Crystal & Symmetry & System & Functional & Result & lab value \\
\hline
CaF2 (calcium fluoride) & No. 191 & - & DFT-r2SCAN & calculated minimum vertical gap between the valence and conduction bands 6.41 eV & CaF2 (Fm-3m): smallest direct gap 12.1 eV (far-UV reflectance) \\
alpha-Fe2O3 & R-3c & - & r2SCAN+U & crystallographic density Dx 5.23 g/cm^3; decomposition energy (negative if stable) -110 meV atom⁻¹ & density 5240 kg/m³ (trigonal, 293 K) \\
ordered LaSb0.8P0.2 & No. 166 & - & r2SCAN+rVV10 & crystallographic density Dx 6.05 g/cm^3; decomposition energy (negative if stable) 20 meV atom⁻¹; cohesive energy Ec 5.15 eV per atom; density of states at the Fermi level 0.08 per eV per atom & - \\
FeCrN2 & I-42d & - & DFT-r2SCAN & shear modulus G 61 GPa; Young modulus 166 GPa & - \\
SrSnNbN3 (strontium tin niobium nitride) & No. 11 & - & DFT-r2SCAN & formation energy -0.74 eV per atom & - \\
intermetallic Cs5AuSn4 & No. 82 & - & DFT-HSE06 & calculated E_gap 1.09 eV & - \\
Hf5NbC6 (hafnium niobium carbide) & No. 12 & - & DFT-r2SCAN & net magnetic moment μ 0.00 Bohr magnetons per atom & - \\
W5Si2 & P4/mmm & - & DFT-r2SCAN & crystallographic density Dx 14.45 g/cm^3; decomposition energy (negative if stable) 199 meV atom⁻¹; cohesive energy Ec 6.96 eV per atom; density of states at the Fermi level 0.59 per eV per atom & - \\
NbAs2 (niobium arsenide) & No. 12 & (10-1)-oriented surface & DFT-r2SCAN & workfunction 5.11 eV & - \\
Sr4O3 (strontium oxide) & No. 129 & - & DFT-r2SCAN & net magnetic moment μ 0.05 Bohr magnetons per atom & - \\
RbTiCdAs2 & Cmmm & no spin & DFT-r2SCAN & volume per atom 28.1 Å³ per atom & - \\
LuAg3Br6 (lutetium silver bromide) & No. 10 & - & r2SCAN+rVV10 & net magnetic moment μ 0.00 Bohr magnetons per atom & - \\
Ba3Ru2P4 & Aem2 & - & DFT-r2SCAN & volume per atom 26.2 Å³ per atom & - \\
LaAgRuO4 (lanthanum silver ruthenium oxide) & No. 26 & no spin & DFT-r2SCAN & crystallographic density Dx 7.17 g/cm^3; cohesive energy Ec 5.34 eV per atom; density of states at the Fermi level 0.526 per eV per atom & - \\
VPdCuP2 (vanadium palladium copper phosphide) & No. 11 & - & r2SCAN+rVV10 & volume per atom 13.7 Å³ per atom & - \\
MnMo3N2 (manganese molybdenum nitride) & No. 44 & - & DFT-r2SCAN & volume per atom 11.7 Å³ per atom & - \\
ordered AlTe0.5S2.5 & No. 1 & - & r2SCAN+rVV10 & volume per atom 24.4 Å³ per atom & - \\
ClKO3 & No. 121 & - & DFT-r2SCAN & crystallographic density Dx 2.31 g/cm^3; decomposition energy (negative if stable) 80 meV atom⁻¹; cohesive energy Ec 2.97 eV per atom & ClKO3 (monoclinic, P21/m): density 2.32 g/cm³ \\
ZrPdSi & Pnma & - & DFT-r2SCAN & volume per atom 16.4 Å³ per atom & - \\
Ba6SrBr14 (barium strontium bromide) & No. 148 & - & DFT-r2SCAN & shear modulus G 10 GPa; Young modulus 27 GPa & - \\
O7P2Si & No. 2 & - & DFT-HSE06 & calculated minimum vertical gap between the valence and conduction bands 7.84 eV & - \\
Zn3Mo2N4 (zinc molybdenum nitride) & No. 157 & - & DFT-r2SCAN & volume per atom 11.8 Å³ per atom & - \\
BaCaSi (barium calcium silicide) & No. 129 & - & r2SCAN+rVV10 & crystallographic density Dx 3.42 g/cm^3; cohesive energy Ec 3.64 eV per atom & - \\
O3Te & No. 204 & - & DD-r2SCANH with spin-orbit coupling & calculated E_gap 3.54 eV & O3Te (R-3c): band gap 3.1 eV (reanalysis of a published diffuse reflectance spectrum) \\
ErHfZnSi2 (erbium hafnium zinc silicide) & No. 12 & - & DFT-r2SCAN & crystallographic density Dx 8.63 g/cm^3; decomposition energy (negative if stable) 80 meV atom⁻¹; density of states at the Fermi level 0.30 per eV per atom & - \\
ordered Hg0.4Cd0.6Se0.2S0.8 & No. 119 & - & DFT-HSE06 & calculated minimum vertical gap between the valence and conduction bands 1.04 eV & - \\
TaFe2AlC2 & P63/mmc & - & DFT-r2SCAN & net magnetic moment μ 0.00 Bohr magnetons per atom & - \\
TcClF3 & P21 & - & r2SCAN+rVV10 & formation energy -2.03 eV per atom & - \\
intermetallic Hf3Zn11 & No. 71 & - & DFT-r2SCAN & bulk modulus 118 GPa & - \\
CoTi2WN5 & P-1 & - & DFT-r2SCAN & maximum atomic magnetic moment μ_max 1.94 μB; μ0M 0.00 T; lowest energy among non-FM spin configurations, referenced to FM -30 meV per magnetic atom & - \\
NiS3TeV & No. 2 & - & r2SCAN+rVV10 & maximum atomic magnetic moment μ_max 1.30 μB; μ0M 0.13 T; magnitude of the spin polarization at the Fermi level 42 % & - \\
Sc3WN5 & Cmcm & - & the learned potential PET-MAD, at its own relaxed structure and not DFT's & volume V after geometry optimisation with a machine-learned force field 11.21 Å³ per atom; formation energy from a machine learning potential at its own optimized geometries -1.401 eV per atom; MLIP energy above competing phases (MLIP-relaxed structures) 205 meV atom⁻¹ & - \\